Computed values

Crystal; Symmetry; System; Functional; Result; experimental value
BaZrO3; I4/mcm, no. 140; -; HSE; calculated band gap 4.7 eV; BaZrO3 (Pm-3m): band gap = 5.02 eV (powder, diffuse reflectance)
Li2Mo3Se3S; P1, no. 1; neutral Se vacancy, Se-rich limit; r2SCAN+rVV10; defect formation energy 3.6 eV; -